1. ThBe₁₃ (Fm3̄c): r2SCAN mean atomic volume 9.9 A^3/atom; vs measured: volume 10.03 Å³/atom (diffraction)
2. alpha-quartz GeO₂ (P3₂21): HSE06 theoretical band gap 5.48 eV; vs measured: band gap 6.6 eV (hexagonal, quartz type)
3. ZrVF₆ (Fm3̄m): r2SCAN ρ_calc 3.16 g/cm3, formation energy ΔEcp relative to the most competing phases 0 meV per atom, E_coh 5.62 eV/atom
4. NiPdGe (P-62m): r2SCAN mean atomic volume 13.4 A^3/atom
5. Co₄Ir₅ (Immm): r2SCAN shear modulus 137 GPa, elastic modulus 354 GPa
6. HfTa₂C₃ (P3̄m1), spin-orbit: if heavy: the Boltzmann equation for a metal (r2SCAN, scaled by Ziman's formula, with PBEsol's spin-orbit correction) phonon contribution to the resistivity at 77 K from Ziman's formula with the r2SCAN functional and any spin-orbit coupling (SOC) correction 3.04 micro-ohm cm
7. Li₂MgH₄ (Pbam): r2SCAN+rVV10, harmonic frequency of the lowest-lying optic mode at the Brillouin-zone centre (r²SCAN, imaginary taken as negative) 141 cm-1, max. phonon frequency at q = 0 (r2SCAN, without NAC) 1343 cm-1, lowest cell-doubling phonon frequency (r2SCAN, negative if imaginary) 89 cm-1, r²SCAN minimum phonon frequency (negative if imaginary, otherwise set to 0) 0 cm-1, r²SCAN maximum phonon frequency ω_max 1353 cm-1, average phonon frequency (r2SCAN) 667 cm-1
8. (011̄1)-oriented Na₂Sr₂Ag₁₅ surface (R3̄m): r2SCAN surface energy 0.75 J/m^2
9. (131)-oriented Y₃GaS₆ surface (Cmc2₁): r2SCAN+rVV10 surface energy 0.83 J/m^2
10. Cd₄BeTe₅ (I4̄), wavelength: 867: HSE06 real part of the complex refractive index at 867 nm from HSE06 bands 2.72, birefringence Δn (λ = 867 nm, HSE06 bands) 0.014
11. Ruddlesden–Popper Sr₃Sn₂O₇ (Cmc2₁): strained cells' stresses (r2SCAN) longitudinal modulus CL as entered in AMSET 224 GPa
12. Sc₃Si₅ (P6̄2m): anisotropic Eliashberg theory in r2SCAN Tc (anisotropic Eliashberg, r2SCAN, any SOC correction included) 2.4 K